Calculated properties

formula  symmetry  system  theory  remark  result  experimental value
HgZn2SeTe2  C222  -  BLYP  -  near-Fermi-level density of states (DOS, window half-width ≈ 0.2 eV) 0.024 states/eV per atom  -
Ni5Cu7  Cmmm  -  optB88-vdW  -  magnetic moment per atom 0.09 μB per atom  -
ordered InP0.5As0.25Sb0.25  P3m1  -  GFN1-xTB (tight binding)  without LO-TO splitting  maximum zone-center phonon frequency (no LO-TO splitting) 335 cm⁻¹  -
NbWMo  C2/m  at 4 GPa  r²SCAN  -  unit-cell parameter a 9.556 Å; lattice parameter b 4.501 Å; c 5.534 Å; calculated density 12.74 g cm⁻³; nearest-neighbor distance averaged over all atoms 2.743 Å; minimum distance from Mo to its nearest neighbors 2.733 Å  -
ordered Pb2CdO2Br0.5Cl1.5  P1  +1.5% (010) biaxial strain  r²SCAN+rVV10+SOC  -  hole effective mass (harmonic mean over directions) 1.422 m0  -
Co3NiAl2  Cm  +0.8% (100) biaxial strain  PBEsol  -  magnetic moment per atom 0.41 μB per atom  -
Cs3RhF6  C2/m  -  PET-MAD-S 1.6 (machine-learned potential)  -  E_f -2.62 eV per atom  -
ordered Ga0.625Al0.375Te0.125Se0.875  P3m1  -1.5% (0001) biaxial strain  r²SCAN+D3(BJ)  -  electron band mass 0.55 m0  -
Mg4Zn2STe5  P3m1  on the lattice of Mg4Sn2STe5  LDA  -  near-Fermi-level density of states (DOS, window half-width ≈ 0.4 eV) 0.244 states/eV per atom  -
SnS2  -  atomically thin sheet, biaxially strained in plane by +1%  PET-OMat-S (machine-learned potential)  -  energy difference ΔE with respect to the unstrained lattice 2.057 meV per atom; average in-plane stress (tensile positive) 0.815 N/m  -
Ge2S5  C2/m  -  PBEsol  -  E_f -0.04 eV per atom  -
BiOF  R-3m  -  mBJ  -  theoretical electronic band gap 4.44 eV  BiOF (P4/nmm): band gap 3.93 eV (powder, diffuse reflectance)
InF3  R-3c  -  PBEsol  -  theoretical electronic band gap 4.11 eV  band gap 8.2 eV
CaZn3Se3Te  R3m  -  PBEsol  -  volume 26.5 Å3/atom  -
Tl4MnSnF12  R-3m  at 2 GPa  PBEsol  -  theoretical electronic band gap 1.94 eV  -
Pb4MgSe4Te  R3m  -  PET-OMAD-S (machine-learned potential)  -  volume 27.8 Å3/atom  -
SrAg2SnSe4  I-42m  at the lattice parameters of CaAg2SnSe4  SCAN  -  theoretical electronic band gap 0.96 eV  -
TiNbMo3Al3  Pmm2  shear strain of +4.5% between the [100] and [001] directions  v2-sregTM  -  near-Fermi-level density of states (DOS, window half-width ≈ 0.2 eV) 0.662 states/eV per atom  -
Hf2PbC MAX phase  -  -  LAK  doubtful: it includes the strain energy of another functional's geometry  E_f -0.60 eV per atom  -
IrB2  Pmmn  -  PBEsol  without LO-TO splitting  maximum zone-center phonon frequency (no LO-TO splitting) 745 cm⁻¹  -
BaSrLaBiO6  Cm  -  mBJ  doubtful  hole effective mass (harmonic mean over directions) 1.253 m0  -
Ti5Te8  C2/m  -  AM05  -  near-Fermi-level density of states (DOS, window half-width ≈ 0.4 eV) 0.749 states/eV per atom  -
TaP  P6_3/mmc  -  r²SCAN  -  E_f -0.46 eV per atom  -
CuSnSb  I4mm  -  TASK  -  near-Fermi-level density of states (DOS, window half-width ≈ 0.2 eV) 0.386 states/eV per atom; mean magnitude of the group velocity on the Fermi surface 9.423 10⁵ m/s  -